DFT results

α-trisilicon tetranitride, under biaxial strain of +2.4% in the (0001) plane | GLLB-SC | computed band gap: 6.8 eV; vs measured: unstrained Si3N4 (P31c): optical gap 5.6 eV (powder, diffuse reflectance edge)
NbMoSe₄ [P6̄m2, #187], under biaxial strain of -3.6% in the (0001) plane | r2SCAN+rVV10 | computed band gap: 0.0 eV
PbGeSi₁₄ [P4̄2m, #111], [001] axis strained uniaxially by +0.8% | TASK | computed band gap: 0.4 eV
indium monoiodide (InI), ultrathin sheet | r²SCAN | computed band gap: 2.6 eV
wurtzite ZnS [P63mc], -1.5% biaxial strain in the (0001) plane, other dimensions held | HSE06@PBE | computed band gap: 3.3 eV; vs measured: unstrained ZnS (2H, P63mc): band gap 3.91 eV (2 K, gap at Gamma)
wurtzite MgO [P63mc] | GGA-PBEsol | computed band gap: 3.4 eV; vs measured: MgO (rocksalt, Fm-3m): band gap 7.5 eV (direct)
GaIn₂P₂As [P3m1, #156] | HSE06@PBE | computed band gap: 1.2 eV
Cu3TeS3Cl [R3m], +3% biaxial strain in the (0001) plane, other dimensions held | B3PW91 | computed band gap: 1.4 eV